MACE-MPA-0 (machine-learned potential) predicts that a neutral arsenic vacancy (V_As) (site 2 of 3) in trigonal Ta5NbAs3P3 (space group P3m1, #156) (vs. pure elements, 36 atoms/cell) has a defect formation energy of 3.1 eV.

DFT-PBEsol predicts that hexagonal Lu5Tl3 (space group P6_3/mcm, #193) has a density of states within about 0.4 eV of the Fermi level of 0.971 states/eV per atom.

OFR2 predicts that the (100) surface of YIr2GaSi (space group P4/nmm) (10.2 Å film) (remark: doubtful: it includes the strain energy of another functional's geometry) has a surface energy of 1.8 J/m2.

DFT-r2SCAN predicts that the (100) facet of tetragonal Mn2ZrGe2 (space group I4/mmm, #139) (slab thickness = 3.8 Å) has a net moment of 1.6 μB/atom.

DFT (LDA) predicts that SnGe7S2Se4Te2 (space group I4mm) (remark: doubtful: it includes the strain energy of another functional's geometry) has an energy of formation of -0.3 eV/atom.

DFT-r2SCAN predicts that ZrO2 (space group Pbcn) has an elastic Debye temperature of 487.6 K.

SCAN+rVV10 gives B20 RuGe (space group P213) a computed widest gap near the Fermi level of 0.220 eV and a computed gap between filled and empty levels of 0.220 eV. Experimentally, RuGe (P213) has a band gap of 0.15 eV (B20 cubic, ceramic, electrical resistivity).

DFT-HSE06 predicts that a neutral Ni interstitial in RuNiAl12 (space group Amm2) (28-atom cell) has a density of states within about 0.4 eV of the Fermi level of 0.329 states/eV per atom.

DFT-PBEsol predicts that tetragonal YZrCo2 (space group P4/mmm, #123) has a transverse speed of sound in a polycrystal of 2.439 km/s and an elastic Debye temperature of 318.2 K.

DFT-PBEsol predicts that nitrogen at the oxygen position (N_O) (4-fold site) in trigonal RbCrS2O8 (space group P-3, #147) (substituted fraction x = 1/24) has a net spin moment of the cell of 8 μB and a largest spin moment on one atom of 2.292 μB.

r2SCAN+SOC predicts that neutral palladium on the selenium site (Pd_Se) in cubic PdBiSe (space group P2_13, #198) (vs. pure elements, 24 atoms/cell) (remark: doubtful: it includes the strain energy of another functional's geometry) has a defect formation energy of 1.4 eV.

vdW-DF-cx predicts that iron at the manganese position (Fe_Mn) in monoclinic Mg5MnS6 (space group C2/m, #12) (substituted fraction x = 1/4) has a net spin moment of the cell of 19 μB and a largest spin moment on one atom of 4.371 μB.

v2-sregTM predicts that potassium at the barium position (K_Ba) in tetragonal Ba6ZrO8 (space group I4/mmm, #139) (substituted fraction x = 1/12) has a net spin moment of the cell of 0.983 μB and a largest spin moment on one atom of 0.074 μB.

LC-ωPBE gives hexagonal Sr2Zn2Sb2O (space group P6_3/mmc, #194) a computed widest gap near the Fermi level of 5.259 eV and a computed gap between filled and empty levels of 5.259 eV.

GAM predicts that a neutral antimony vacancy (V_Sb) (site 1 of 2) in Sr2Sb2O7 weberite (44-atom host supercell) has a net spin moment of the cell of 5 μB and a largest spin moment on one atom of 0.811 μB.

GFN1-xTB (tight binding) predicts that arsenic at the sulfur position (As_S) (site 2 of 4) in trigonal Mo3SnS4Se4 (space group P3m1, #156) (substituted fraction x = 1/12) has a density of states within about 0.4 eV of the Fermi level of 0.386 states/eV per atom.

r2SCAN0 predicts that Cu substituting for Ge in Mg2GeO4 (space group Fd-3m) (1 in 8) has a computed widest gap near the Fermi level of 3.546 eV, a computed gap between filled and empty levels of 3.016 eV, a net spin moment of the cell of 3 μB and a largest spin moment on one atom of 1.201 μB. When Mg2GeO4 (spinel, Fd-3m) is measured, the optical gap is 5.1 eV (film, spectroscopic ellipsometry).

DFT-HSE06 gives the (100) surface of K2AgVSe4 (space group Fddd) (7.3 Å film) a computed band gap of 0.2 eV.

DFT (LDA) predicts that the (100) surface of KAgInCl6 (space group C2) (10.4 Å film) has a density of states within about 0.2 eV of the Fermi level of 0.563 states/eV per atom.

DFT-HSE06 gives the (110) facet of tetragonal Mg3BN3 (space group P4/mmm, #123) (slab thickness = 6.5 Å) an ionization energy of 4.4 eV.

HISS predicts that a (11-20)-oriented film of Ni2Ga2Al (approximately 8 Å thick, indexed in the ordered unit cell, with Si on the outermost Al sites) has a work function of 5.0 eV.

mBJ predicts that monoclinic AgAuIn2O4 (space group P2/m, #10) has a computed band gap of 1.3 eV.

TM predicts that the (100) facet of orthorhombic CaPtH4 (space group Immm, #71) (slab thickness = 5.8 Å) (remark: doubtful: it includes the strain energy of another functional's geometry) has a surface energy of 0.8 J/m2.

DFT-HSE06 predicts that neutral strontium on the bismuth site (Sr_Bi) (site 2 of 2) in rhombohedral Sr3BiO6 (space group R-3, #148) (vs. pure elements, 40 atoms/cell) (remark: doubtful: it includes the strain energy of another functional's geometry) has a defect formation energy of 4.7 eV.